First-principles data

Calculations on MgCuAl in #107 with HSE12s yield a theoretical bandgap of 0.00 eV.
Calculations on h-BN in P63/mmc (+3% shear strain between [1-100] and [0001]) with DD-r²SCANH yield a theoretical bandgap of 6.73 eV. When unstrained BN (hexagonal (h-BN), P63/mmc) is measured, the band gap is 5.8 eV (reflection).
Calculations on NbWRu6Si4 in I4/mmm (at 6 GPa) with DFT (LDA) yield a theoretical bandgap of 0.00 eV.
Calculations on MgSiN2 in #166 with DFT-HSE06 yield a theoretical bandgap of 0.73 eV. Experiment gives MgSiN2 (Pna21) a band gap of 5.6 eV (X-ray emission and absorption).
With DFT-PBEsol, we obtain for YPd2Ge2 in I4/mmm (+1% uniaxial strain along [100], other dimensions held) a theoretical bandgap of 0.00 eV.
Calculations on Ba3Sr3As4P2 in #189 with HISS yield a theoretical bandgap of 1.22 eV.
With DFT-PBEsol, we obtain for In3AlAs2Sb2 in #25 (+2% [010] uniaxial strain) a theoretical bandgap of 0.00 eV.
With DFT-HSE06, we obtain for Hg3SeTe2 in #44 a theoretical bandgap of 0.00 eV.
Calculations on IrSnTe4 in #12 (+3% [001] uniaxial strain) with DFT-r2SCAN yield a theoretical bandgap of 0.00 eV.
With DFT-HSE06, we obtain for Ag2Al2STeSe2 in #5 (+0.5% isotropic strain within the (001) plane) a theoretical bandgap of 2.30 eV.
With WC, we obtain for Zr2SiP3 in #115 a theoretical bandgap of 0.00 eV.
With DFT (LDA), we obtain for B2NP in #156 (+3% isotropic strain within the (10-10) plane) a theoretical bandgap of 0.00 eV.
With DFT (LDA), we obtain for RuIr5 in Cmmm (+2% biaxial strain in the (001) plane) a theoretical bandgap of 0.00 eV.
Calculations on BaSrMgMoO6 in #216 (15 GPa) with DFT-PBEsol yield a theoretical bandgap of 2.22 eV.
Calculations on NbBSe in #166 (+0.75% [1-100] uniaxial strain) with HSE06+D3(BJ) yield a theoretical bandgap of 0.00 eV.
Calculations on tetragonal LaNbO4 (-1.5% [001] uniaxial strain) with SOGGA yield a theoretical bandgap of 4.08 eV. Measurements on unstrained LaNbO4 (monoclinic fergusonite, C2/c) find a band gap of 4.35 eV (powder, UV-vis diffuse reflectance).
With DFT-r2SCAN, we obtain for ordered Ge0.25Si0.75 in #59 (+3% isotropic strain within the (001) plane) a theoretical bandgap of 0.28 eV.
With DFT-r2SCAN, we obtain for ordered K0.5Rb0.5F2 in #65 a theoretical bandgap of 0.00 eV.
Calculations on Al2BP2As in #119 (+2% [100] uniaxial strain) with WC yield a theoretical bandgap of 0.54 eV.
Calculations on ordered Si0.5Ge0.5 in #164 with TPSS yield a theoretical bandgap of 0.19 eV. When Si0.5Ge0.5 (alloy, amorphous) is measured, the optical gap is 1.45 eV (film, hydrogenated a-Si,Ge:H, about 50 at.% Ge, glow discharge, Tauc plot).
Calculations on KTl2TaO4 in Cm with DFT-HSE06 yield a theoretical bandgap of 3.85 eV.
Calculations on Mg2Zn2S3Se in #6 (+1.6% [010] uniaxial strain) with DFT-PBEsol yield a theoretical bandgap of 2.25 eV.
With r²SCANh, we obtain for CdSnZn2Te4 in #82 (+1.5% [001] uniaxial strain) a theoretical bandgap of 1.03 eV.
With M11, we obtain for CaMg2P2 in #164 a theoretical bandgap of 6.30 eV.
With r²SCAN+D3(BJ)-ATM, we obtain for VRhPtZn in #119 a theoretical bandgap of 0.00 eV.
Calculations on HfNiP in P-6m2 (+1.2% biaxial strain in the (0001) plane) with PBEsol+DMFT yield a theoretical bandgap of 0.00 eV.
Calculations on Ba2ZrSnN4 in #82 with DFT-r2SCAN yield a theoretical bandgap of 2.49 eV.
With DFT-PBEsol, we obtain for SrYNO in #123 a theoretical bandgap of 0.46 eV.
With r²SCAN+SOC, we obtain for Rb2SiGeH6 in Pm a theoretical bandgap of 2.48 eV.
Calculations on Ru6ZnSi in P4/mmm (on the lattice of Fe6ZnSi) with rMS-RPBEl yield a theoretical bandgap of 0.00 eV.
Calculations on In3SnPb2Sb3 in R3 with DFT (LDA) yield a theoretical bandgap of 0.00 eV.
Calculations on BaZnOPo in #186 with DD-r²SCANH yield a theoretical bandgap of 2.24 eV.